First-principles data

ZnGePSb (space group Cc) was studied in CAM-B3LYP, where its elastic Debye temperature equals 349.8 K.
Within r2SCAN+D3(BJ)-ATM, NaSr₂InI₄Br₂ (space group P1, #1) is found to have a formation energy of -1.9 eV/atom.
LuO₃ (space group Cmcm, #63) (biaxially strained by +1% in the (001) plane) was studied in AM05, where its density of states within about 0.2 eV of the Fermi level equals 1.117 states/eV per atom.
Within DFT (PBEsol), HgGaAlTe₂Se₂ (space group C2, #5) is found to have a bulk modulus of 34 GPa.
Within DFT (PBEsol), Mg₃CdO₄ (space group Cmmm, #65) (external pressure of 5 GPa) is found to have a lowest optical phonon at the zone centre (negative if imaginary) of 155.5 cm⁻¹, a mean lattice thermal conductivity at 300 K of 10.96 W/(m K) and a mean lattice thermal conductivity at 300 K with a single isotope of each element of 11.34 W/(m K).
ScClI₂ (space group C2/m, #12) was studied in PET-MAD-S 1.6+D3(BJ) (machine-learned potential), where its volume equals 36 Å³/atom.
In experiments on InNbO4 (P2/c), the volume is 11.96 Å³/atom (diffraction). InNbO4 (space group P2/c) was studied in HSE06 hybrid DFT, where its volume equals 12 Å³/atom.
In4PAs2Sb (space group I-4) was studied in r2SCAN meta-GGA, where its density equals 5.391 g/cm³, its mean distance to the nearest neighbour equals 2.631 Å, its lattice constant a equals 6.170 Å, its lattice constant c equals 12.33 Å and its mean distance from the In site to its 4 nearest neighbours equals 2.673 Å.
Within DFT (PBEsol), BaSnO₂ (space group Pmmn, #59) is found to have a hole mass (harmonic mean over directions) of 1.660 m_e.
Li₂NbBiO₆ (space group R-3, #148) was studied in r2SCANh, where its calculated smallest direct gap equals 3.088 eV.
Within r2SCAN meta-GGA, CsRbAsBr₅ (space group Imm2, #44) is found to have a formation energy of -1.4 eV/atom.
Mn₂AlSi (space group P4/mmm, #123) was studied in LDA+SOC, where its density of states within about 0.2 eV of the Fermi level equals 1.129 states/eV per atom, its largest spin moment on one atom equals 1.145 μB and its largest orbital moment on one atom, in size equals 0.023 μB.